Calculated properties

- AuMgPd$_{2}$ [P4/mmm]: rSCAN density of states within about 0.2 eV of the Fermi energy 0.460 states/eV per atom, average Fermi velocity 5.803 10⁵ m/s
- NaZnAsO4 [I-4]: PBEsol average volume per atom 14 Å³ per atom
- Ag$_{2}$GeS$_{3}$ [Cmc2$_{1}$]: GW (G0W0 from r2SCAN) calculated minimum direct band gap 1.591 eV; vs experiment: smallest direct gap = 2.13 eV (powder, UV-vis diffuse reflectance)
- ReTe2 [P63/mmc]: r2SCAN (remark: doubtful: it includes the strain energy of another functional's geometry) formation energy from the elements 0.2 eV per atom
- LaZrCo2Ge2 [P-3m1]: r2SCAN-L density of states within about 0.2 eV of the Fermi energy 0.630 states/eV per atom
- K4Au4SeS3 [Pm]: PET-MAD-S 1.6 (machine-learned potential) transverse elastic wave velocity in the polycrystal 0.984 km s⁻¹, Debye temperature from elastic constants 103.8 K
- Ir$_{2}$MoTa [Cmmm]: PBEsol lowest zone-centre optic mode frequency (negative when imaginary) 85.18 cm-1, electron-phonon mass enhancement parameter λ 0.549, mean free path of electrons at 300 K 7.028 nm
- HfInPd [Cmcm]: PBEsol lowest zone-centre optic mode frequency (negative when imaginary) 58.99 cm-1, electron-phonon mass enhancement parameter λ 0.613, mean free path of electrons at 300 K 3.708 nm
- ilmenite-type LiNbO$_{3}$: optB88-vdW average volume per atom 11 Å³ per atom; vs experiment: volume = 11.26 Å³/atom (diffraction)
- Ge [Cmcm]: r2SCAN (remark: without LO-TO splitting) highest phonon wavenumber at q = 0 (without LO–TO splitting) 310 cm-1; vs experiment: Ge (diamond, Fd-3m): highest zone-centre phonon = 300.7 cm⁻¹ (single crystal, 298 K, Raman scattering)
- O$_{6}$Sn$_{2}$Zr [P$\bar{3}$1m]: r2SCAN calculated density 6.387 g/cm3, average nearest-neighbor distance ⟨d$_{NN}$⟩ 2.078 Å, cell parameter a 5.276 Å, cell parameter along the c axis 4.580 Å, average distance from the Sn site to its 6 nearest neighbors 2.071 Å
- ordered InTe$_{0.25}$Se$_{0.25}$S$_{0.5}$ [R3m]: HSE06+D3(BJ) lowest zone-centre optic mode frequency (negative when imaginary) 22.11 cm-1
- CsRb2At3 [P-3m1], -0.5% biaxial strain in the (0001) plane: r2SCAN (remark: without LO-TO splitting) highest phonon wavenumber at q = 0 (without LO–TO splitting) 81 cm-1
- Bi$_{3}$SSbSeTe$_{4}$ [Cm]: rVV10 (remark: doubtful: the cell and its end members may not have kept one structure) mixing energy relative to Sb$_{4}$SSeTe$_{4}$ and Bi$_{4}$SSeTe$_{4}$ in the Cm structure 8.161 meV atom⁻¹
- ordered AlSi$_{0.25}$Ge$_{0.75}$P [Cm]: PBEsol average volume per atom 21 Å³ per atom
- Cu$_{2}$GeSe$_{2}$Te$_{2}$Zn [Fmm2]: PET-MAD-S 1.6 (machine-learned potential) formation energy from the elements -0.3 eV per atom